Q: What does HSE06+D3 give for cerussite (PbCO3) [Pnma] (remark: D3 may have made this false)?
A: The computed least direct gap is 4.78 eV.
As measured, it has a band gap of 4.4 eV.

Q: What does LC-ωPBE give for AgIO3 [Pca21] (on the r2SCAN+rVV10 structure)?
A: The computed band gap is 9.22 eV.
Experimentally, it has a band gap of 3.4 eV (approximate value).

Q: What does r2SCAN0 give for Zn2PN3 [Cmc21]?
A: The computed least direct gap is 6.13 eV.

Task: estimate the HSE06+D3 result for beta-sodium tetrahydroborate [P4_2/nmc, No. 137].
Answer: formation energy -0.38 eV per atom
Experiment gives NaBH4 (cubic, Fm-3m) a formation enthalpy of -192 kJ/mol.

Q: What does PET-OMat (a learned potential that was trained on PBE), at its own relaxed structure and not DFT's give for B2 caesium iodide?
A: The volume is 51.0 Å³ per atom.
In the lab, it shows a volume of 47.62 Å³/atom (diffraction).

Q: What does optB86b-vdW give for Cs2ZnGe3S8 [P2_1/c, No. 14] (remark: it relaxed far from the starting structure)?
A: The formation energy is -0.78 eV per atom.

Task: estimate the r2SCAN+D4 result for NdScO3 (neodymium scandium oxide) [Pnma, No. 62].
Answer: bulk modulus 177 GPa

Q: What does r2SCAN0 give for pyrite-type silicon diphosphide [Pa-3, No. 205]?
A: The formation energy is -0.14 eV per atom.

Q: What does r2SCAN+rVV10 give for monoclinic germanium monophosphide?
A: The lattice constant a is 15.566 Å, the lattice constant b is 3.632 Å, the lattice constant c is 9.319 Å and the cell angle β is 103.15 degrees.
When it is measured, a = 15.14, b = 3.638, c = 9.19 Å (on the paper's own axes).

Q: What does r2SCAN0 give for YB4 [P4/mbm]?
A: The lattice constant a is 7.082 Å and the lattice constant c is 4.008 Å.
Experimentally, it has a = 7.111, c = 4.017 Å.

Q: What does vdW-DF3-opt2 give for Rb2Zn3(SeO3)4 [P2_1/c, No. 14]?
A: The computed least direct gap is 4.03 eV.

Q: What does r2SCAN+D4 give for CaTaO2N (calcium tantalum oxynitride) [Pmc2_1, No. 26]?
A: The volume is 12.2 Å³ per atom.